Calculations on orthorhombic NiPtGe2 (Pmc21) with WC (remark: doubtful: it includes the strain energy of another functional's geometry) yield a formation energy of -0.4 eV per atom. Calculations on trigonal In6ZnGeN8 (P3m1) with LDA yield a calculated band gap of 0.0 eV. Calculations on Sr2RuSnO6 (I4/m) (+1.6% uniaxial strain along [001], other dimensions held) with PBEsol yield a magnetic moment of 0.2 μB per atom. With Stillinger-Weber (force field), we obtain for trigonal ZnHgSe2 (P3m1) (+4.5% shear strain between [11-20] and [1-100]) an energy relative to the unstrained cell of 4.210 meV/atom and a shear stress of 1.157 GPa. Calculations on orthorhombic Cu4Au3 (Imm2) (+2% biaxial strain in the (001) plane, other dimensions held) with PET-OMAD-S (machine-learned potential) yield an energy relative to the unstrained cell of 10.60 meV/atom and a mean in-plane stress, positive in tension of 5.816 GPa. Calculations on hexagonal AlGaIn2O6 (P-6m2) (-0.5% biaxial strain in the (0001) plane) with PBEsol yield a strain normal to the (0001) plane of 0.453 %. Calculations on trigonal Se with LDA yield a calculated band gap of 0.8 eV. Experiment gives it a band gap of 1.74 eV (hexagonal, 300 K, direct). Calculations on orthorhombic TiZr3N4 (Pmmm) (-1.6% biaxial strain in the (010) plane) with PBE yield a density of states within about 0.2 eV of the Fermi level of 0.372 states/eV per atom, an energy relative to the unstrained cell of 11.70 meV/atom and a mean in-plane stress, positive in tension of -10.30 GPa. Calculations on WMo (Cmme) (+0.8% biaxial strain in the (001) plane) with EAM (force field) (remark: without LO-TO splitting) yield a highest zone-center phonon of 271 cm⁻¹. Calculations on orthorhombic Ge3Si5 (Amm2) (+3% biaxial strain in the (001) plane) with r²SCAN (remark: without LO-TO splitting) yield a highest zone-center phonon of 464 cm⁻¹. Calculations on scheelite-type MoSrO4 with PBE yield a volume of 15 Å³ per atom. Experimentally, MoSrO4 (I41/a) has a volume of 14.59 Å³/atom (diffraction). Calculations on Sr2BiTaO6 (Pmm2) with PBE yield a calculated band gap of 1.7 eV. With PBE+U, we obtain for Ni2TiVO6 (R3) a calculated gap between filled and empty bands at the mesh's k-points, which can be wider than the band gap (0 if under 0.1 eV) of 1.40 eV. Calculations on monoclinic Al2Ga4P5Sb (Pm) with PBEsol yield a mean distance from the P site to its 4 nearest neighbours of 2.381 Å. With PBEsol+SOC, we obtain for hexagonal Pt3Ru5 (P-6m2) (+1.6% biaxial strain in the (0001) plane) a density of states within about 0.2 eV of the Fermi level of 1.144 states/eV per atom. Calculations on cubic Ti4CN3 (Pm-3m) (at 2.5 GPa) with PET-MAD-S 1.6 (machine-learned potential) yield a lowest optical phonon at the zone centre (negative if imaginary) of 218.1 cm⁻¹. With PBEsol, we obtain for monoclinic Ti3ZrSi2Ge2 (Pm) (-1.5% biaxial strain in the (001) plane) a density of states within about 0.2 eV of the Fermi level of 0.377 states/eV per atom, an energy relative to the unstrained cell of 6.307 meV/atom and a mean in-plane stress, positive in tension of -3.925 GPa. Calculations on monoclinic Nb4SeTe7 (Pm) with rev-vdW-DF2 yield a mean distance from the Nb site to its 6 nearest neighbours of 2.782 Å. With MACE-MPA-0+D3(BJ) (machine-learned potential), we obtain for monoclinic Zn5MgO6 (Cm) a lowest optical phonon at the zone centre (negative if imaginary) of 91.70 cm⁻¹. With WC, we obtain for tetragonal CuCaS2 (P4/mmm) a bulk modulus of 71 GPa. With LDA, we obtain for rhombohedral B2NP (R3m) (-1% biaxial strain in the (0001) plane) (remark: without LO-TO splitting) a highest zone-center phonon of 1006 cm⁻¹. Calculations on hexagonal La2O2S (+2.4% uniaxial strain along [0001]) with PBEsol yield a lattice constant a of 3.989 Å, a lattice constant c of 7.036 Å, a density of 5.853 g/cm³, a mean distance to the nearest neighbour of 2.521 Å, a shortest distance from La to its first shell of neighbours of 2.393 Å and a longest distance from La to its first shell of neighbours of 2.440 Å. Experiment gives unstrained La2O2S (Ce2O2S type, P-3m1) a = 4.052, c = 6.941 Å. Experiment gives unstrained La2O2S (P-3m1) a density of 5730 kg/m³. Calculations on rhombohedral LaNaTe2 (R-3m) with MACE-MPA-0+D3(BJ) (machine-learned potential) yield a volume of 33 Å³ per atom. Calculations on orthorhombic CoHfSi2 (Pmmm) with PET-OMat-S (machine-learned potential) yield a formation energy of -0.4 eV per atom.